crystal & space group & lab value & method & remark & energy of formation [eV per atom] \\
\hline
GeSiCSn & R3m & - & DFT (PBE) & - & 0.4 \\
wurtzite-derived zinc silicon nitride & - & - & BLYP & - & -0.9 \\
Ag6In8BiSb & Cm & - & PET-MAD-S 1.6 (machine-learned potential) & - & 0.0 \\
B$_{4}$PN$_{3}$ & P$\bar{4}$3m & - & DFT (PBEsol) & doubtful: it includes the strain energy of another functional's geometry & -0.7 \\
Na$_{3}$Ag$_{2}$Cl$_{5}$ & Immm & - & PBE+D3(BJ) & doubtful: it includes the strain energy of another functional's geometry & -1.4 \\
CoPdNi$_{4}$Si$_{12}$ & Cmmm & - & DFT (PBEsol) & - & -0.5 \\
rutile titanium(IV) oxide & - & formation enthalpy -943.9 kJ/mol (298 K, CODATA review of thermochemical data) & r2SCAN meta-GGA & doubtful: it includes the strain energy of another functional's geometry & -3.4 \\
ZrTiSi$_{4}$ & Amm2 & - & DFT (PBEsol) & - & -0.7 \\
AlB2N2P & Imm2 & - & r2SCAN meta-GGA & doubtful: it includes the strain energy of another functional's geometry & -0.7 \\
CoNiCu & Imm2 & - & PET-OMat-S (machine-learned potential) & - & 0.1 \\
Cd$_{3}$Hg$_{2}$Te$_{5}$ & R3m & - & PBE+D4 & - & -0.2 \\
PbSiGe$_{2}$ & Cm & - & BLYP & doubtful: it includes the strain energy of another functional's geometry & 0.2 \\
TiVSi$_{4}$ & P2/c & - & DFT (PBE) & - & -0.5 \\
CaF2-type nickel disilicide & - & formation enthalpy -94.2 kJ/mol (298 K) & r2SCAN meta-GGA & - & -0.4 \\
NiAs-type vanadium monophosphide & - & formation enthalpy -255.2 kJ/mol (298 K, relative to red phosphorus) & DFT-LDA & doubtful: it includes the strain energy of another functional's geometry & -0.9 \\
Mg$_{6}$CdHgZn$_{4}$O$_{12}$ & P1 & - & DFT (PBEsol) & - & -1.9 \\